DFT results

## orthorhombic Zr3GeO8 (Immm), -1% uniaxial strain along [010]
rigid-ion Morse (force field) results
volume: 11.9 Å³/atom
measured: unstrained Zr3GeO8 (I-42m): volume = 10.91 Å³/atom (diffraction)

## hexagonal NbP (P6_3/mmc), started as NiAs type
PBE results
density of states within about 0.2 eV of the Fermi level: 0.405 states/eV per atom

## MoSTe, sheet, +2% uniaxial strain along a shortest lattice vector, other dimensions held
HSE06@PBE results
calculated band gap: 1.35 eV

## Nb2TaS6, sheet, on the lattice of TaNb2Se6
PBE results
mean distance to the nearest neighbour: 2.473 Å
height between the outermost atoms: 3.135 Å
mean distance from the S site to its 3 nearest neighbours: 2.510 Å

## trigonal PtCs2C2 (P-3m1)
PBE results
calculated smallest direct gap: 1.276 eV

## FeNi (P4/mmm), on the lattice of FePt
WC results
magnetic moment: 1.74 μB/atom
measured: unstrained Fe0.5Ni0.5 (alloy, Fm-3m): saturation moment per atom = 1.65 μB (magnetisation)

## cubic ZnTlY3P4 (P-43m), +1.6% biaxial strain in the (001) plane, other dimensions held
PBE results
lowest optical phonon at the zone centre (negative if imaginary): 47.08 cm⁻¹
mean electronic relative permittivity: 8.193

## AgAsF4 (Cmmm)
PBE results
calculated band gap: 1.41 eV

## rhombohedral ordered Ge1.5Si1.5N4 (R-3m)
PBEsol results
transverse speed of sound in a polycrystal: 6.160 km/s
elastic Debye temperature: 970.0 K

## cubic Lu2MgS4 (Fd-3m), +3.6% biaxial strain in the (001) plane
PBEsol results
density: 5.126 g/cm³
mean distance to the nearest neighbour: 2.540 Å
shortest distance from Mg to its first shell of neighbours: 2.499 Å
longest distance from Mg to its first shell of neighbours: 2.499 Å
strain normal to the (001) plane: -5.275 %

## SnGe2SiO8 (P-1), +2% biaxial strain in the (001) plane, other dimensions held
rigid-ion Morse (force field) results
energy relative to the unstrained cell: 14.43 meV/atom
mean in-plane stress, positive in tension: 11.23 GPa

## monoclinic ordered TiSi0.625Ge0.375 (Pm), +1% biaxial strain in the (001) plane
MACE-MPA-0 (machine-learned potential) results
volume: 15.2 Å³/atom

## Ta4VCr2N7 (C2/m)
PBEsol results
remark: doubtful
calculated band gap: 0.00 eV

## ordered W0.5Mo0.5Se0.75S0.25Te, sheet, +1.5% biaxial strain in its plane
r²SCAN results
remark: doubtful
ionization potential: 5.64 eV

## monoclinic Ni3MnO4 (P2/m), +2% biaxial strain in the (001) plane
PBEsol results
magnetic moment: 0.00 μB/atom

## rhombohedral ZnSiN2 (R-3m)
PBEsol results
density: 5.893 g/cm³
mean distance to the nearest neighbour: 1.986 Å
lattice constant a: 2.821 Å
lattice constant c: 14.90 Å
mean distance from the Si site to its 6 nearest neighbours: 1.916 Å